Computed values

According to HSE, the (0001) surface of alpha-quartz SiO2 (P3221) (9.1 Å film) has a theoretical VBM–CBM gap of 5.46 eV. Experiment gives bulk SiO2 (hexagonal, P3121) a band gap of 8.9 eV (direct).

According to PBE+rVV10L, a 2D form of rhombohedral bismuth selenide (1 layer thick) has a theoretical VBM–CBM gap of 0.92 eV. In experiments on Bi2Se3 (tetradymite-type, 6 quintuple layers, R-3m), the optical gap is 0.5 eV (few layers, film, 6 layers, optical absorption).

According to r2SCAN+D3(BJ), InGaPAs (R3m) has a theoretical VBM–CBM gap of 0.83 eV.

At the GGA-PBEsol level, AuAgCs2O2 (Fmmm, No. 69) shows a theoretical VBM–CBM gap of 1.32 eV.